Computed values

formula, symmetry, system, experiment, theory, remark, result
Li3Mg3Ag2, #38, "Li_i^{0}, 32-atom cell", -, GGA-PBEsol, -, N(E) within ~0.4 eV of EF 0.348 states/eV per atom
Cu6SnGe, #25, -, -, rSCAN, -, N(E) within ~0.4 eV of EF 0.252 states/eV per atom
TaSn2S5Se, #156, "I_S (site 4 of 5), 1 in 20", -, r²SCAN+D3(BJ), -, N(E) within ~0.4 eV of EF 0.189 states/eV per atom
ScHfFe4, #216, "V_Fe^{0}, 24-atom cell", -, GGA-PBEsol, -, N(E) within ~0.4 eV of EF 0.983 states/eV per atom; spin polarisation near the Fermi level -5.82 %; total magnetic moment per cell 18.5 Bohr magnetons; maximum spin magnetic moment on a single atom 1.607 Bohr magnetons
LaTh3Zn2, #42, "V_La^{0}, 24-atom cell", -, AM05, -, N(E) within ~0.4 eV of EF 1.268 states/eV per atom
Nb2W2S7Se, Pm, "neutral S vacancy (site 7 of 7), 24-atom cell", -, LDA, doubtful, N(E) within ~0.4 eV of EF 0.489 states/eV per atom
fcc nickel, -, -, "shear modulus = 78 GPa (approximate value), Young's modulus = 200 GPa (annealed), C11 = 246.5 GPa (fcc), C12 = 154.9 GPa (single crystal, 300 K)", GGA-PBEsol, -, N(E) within ~0.4 eV of EF 1.510 states/eV per atom; spin polarisation near the Fermi level -66.25 %; Hill shear modulus 111.6 GPa; modulus of elasticity (Hill average) 288.3 GPa; elastic tensor component C11 323.4 GPa; elastic tensor component C12 185.1 GPa
TaNbRu2, #123, "Zr_Ta, 1 in 8", -, GGA-PBE, -, N(E) within ~0.4 eV of EF 0.863 states/eV per atom
HfTiC2, #166, -, -, rSCAN, -, N(E) within ~0.4 eV of EF 0.140 states/eV per atom
B2 TiCo, -, -, -, RPBE, doubtful, N(E) within ~0.4 eV of EF 1.341 states/eV per atom
TiCoNiAl, #99, -, -, GGA-PBE, -, N(E) within ~0.4 eV of EF 0.808 states/eV per atom; spin polarisation near the Fermi level 4.27 %; maximum spin magnetic moment on a single atom 0.688 Bohr magnetons
NiCuSi, #216, "Cu_Ni^{0}, 24-atom cell", -, GGA-PBEsol, -, N(E) within ~0.4 eV of EF 0.439 states/eV per atom
Ge3C, #115, -, -, GFN1-xTB (tight binding), -, N(E) within ~0.4 eV of EF 0.079 states/eV per atom
In7Bi, P-6m2, -, -, r²SCAN, -, N(E) within ~0.4 eV of EF 0.500 states/eV per atom
HfTi3N4, #123, "C_N (next to 6 Ti), 6.25% C", -, GGA-PBEsol, -, N(E) within ~0.4 eV of EF 0.399 states/eV per atom
TaCuAl, #38, "V_Al^{0} (next to 2 Al, 4 Cu and 6 Ta), 36-atom cell", -, GGA-PBEsol, -, N(E) within ~0.4 eV of EF 0.688 states/eV per atom
Ti3Co3GeSi2, #157, "Ge_Si^{0}, 27-atom cell", -, rSCAN, -, N(E) within ~0.4 eV of EF 0.654 states/eV per atom
SnO, Pmmn, under -1.6% of biaxial strain in the (100) plane, -, AM05, doubtful, N(E) within ~0.4 eV of EF 0.045 states/eV per atom
TaNbMoWAs8, Cm, -, -, LDA, -, N(E) within ~0.4 eV of EF 0.340 states/eV per atom
NbW2MoSe8, #25, "V_Se^{0} (next to 2 Nb and 1 W), 24-atom cell", -, GGA-PBEsol, -, N(E) within ~0.4 eV of EF 0.195 states/eV per atom
TaNb4N5, #187, -, -, r²SCAN+rVV10, -, N(E) within ~0.4 eV of EF 0.112 states/eV per atom
sudovikovite (platinum diselenide), -, "Nb_Pt, under +2.4% of biaxial strain in the (0001) plane, 1 in 9", -, PBE+D3(BJ), -, N(E) within ~0.4 eV of EF 0.340 states/eV per atom
Cu3Zn3P4, #215, "S_P, 25% S", -, LDA, -, N(E) within ~0.4 eV of EF 0.328 states/eV per atom
Al2In4N3P3, #8, -, -, GGA-PBE, -, N(E) within ~0.4 eV of EF 0.107 states/eV per atom; mixing enthalpy with respect to P3m1 Al2NP and P3m1 In2NP -10.60 meV per atom